First-principles data

We ran PET-OMAD-S (machine-learned potential) on B2 RhTi (Pm-3m) and found that its formation energy is -0.74 eV/atom. In experiments on RhTi (phase not stated), the formation enthalpy is -143 kJ/mol (calorimetry at 1400 K, high-temperature mixing calorimetry).

We ran PET-OMat-S (machine-learned potential) on SnGeC14 (P-42m) (remark: without LO-TO splitting) and found that its highest phonon wavenumber at q = 0 (without LO–TO splitting) is 1163 cm^-1.

We ran DFT (LDA) on trigonal V2Hf3 (P3m1) and found that its net spin moment is 0.11 μB/atom.

We ran DFT-PBE on Cu2InAlO4 (C2/m) (-1% uniaxial strain along [100]) and found that its average electron effective mass is 0.54 m₀.

We ran DFT-r2SCAN on rhombohedral TaNb2VC4 (R3m) (uniaxial ε_[0001] = +1.5%, ε_⊥ = 0) and found that its density of states within about 0.2 eV of the Fermi energy is 0.395 states/eV per atom.

When orthorhombic HfF2I2 (Cmmm) is calculated with PBE+D3(BJ), the maximum first-shell F–neighbour separation r_max is 2.071 Å.

When trigonal Zn3S2Se (P3m1) ((11-20)-plane biaxial strain: +2.4%) is calculated with DFT-PBE, the hole conductivity effective mass (directional harmonic mean) is 0.320 m₀, the E_strained − E_unstrained is 9.022 meV per atom and the average in-plane stress (tensile positive) is 2.892 GPa.

When tetragonal ordered Na2S0.5Se0.5 (P4/mmm) ((001)-plane biaxial strain: -1%) is calculated with PET-MAD-S 1.6 (machine-learned potential), the E_strained − E_unstrained is 0.861 meV per atom and the average in-plane stress (tensile positive) is -0.573 GPa.

When Heusler SnCo2Ti (at 1.5 GPa) is calculated with LAK (remark: doubtful), the density of states within about 0.2 eV of the Fermi energy is 0.185 states/eV per atom.

When monoclinic Ti2AgNaRb2O6 (C2) ([001]–[010] shear strain: +6.75%) is calculated with r2SCAN+rVV10 (remark: doubtful), the hole conductivity effective mass (directional harmonic mean) is 4.968 m₀.

We ran DFT-PBE on InGaAlAs3 (P3m1) and found that its formation energy is -0.33 eV/atom.

We ran DFT-PBE on Sr2HfPbO6 (P4/mmm) and found that its formation energy is -2.48 eV/atom.

When hexagonal MnIr2Ba3O9 (P6_3/mmc) is calculated with PBE+U, the formation energy is -2.21 eV/atom.

When orthorhombic In2Ca2O5 (Ima2) ((001) biaxial strain, ε_∥ = +1%, ε_⊥ = 0) is calculated with HSE06@PBE, the theoretical band-gap energy is 2.18 eV.

We ran PW91 on hexagonal RuNbB (P-62m) (uniaxial ε_[11-20] = +3%, ε_⊥ = 0) and found that its theoretical band-gap energy is 0.00 eV. Experimentally, unstrained RuNbB (Pmma) has a band gap of 0 eV (a metal, no gap).

When alpha-SnSe is calculated with r2SCAN+rVV10, the V/N is 27.2 Å3/atom. Measurements on SnSe (Fm-3m) find a volume of 27.27 Å³/atom (diffraction).